At the HISS level, rubidium palladium hydride (Rb₂PdH₄) [I4/mmm, no. 139] shows an average volume per atom of 21 A^3/atom. In experiments on Rb2PdH4 (P42/mnm), the volume is 20.60 Å³/atom (diffraction).

At the DFT-r2SCAN level, the (101) surface plane of Mo₄BSi [P4/mcc, no. 124] (film 9.2 angstroms in thickness) shows an E_vac − E_F of 4.2 eV.

At the DFT-HSE06 level, a sheet of Ca2HgI4 [R-3m] (2 layers) shows an electron affinity (EA) of 2.5 eV.

At the rev-vdW-DF2 level, NbCrCN [R3m, no. 160] shows an electronic DOS in a window of about ±0.4 eV centered on the Fermi energy of 0.452 states/eV per atom, a spin polarization near the Fermi level of 16.03 % and a maximum spin magnetic moment on a single atom of 2.106 μB.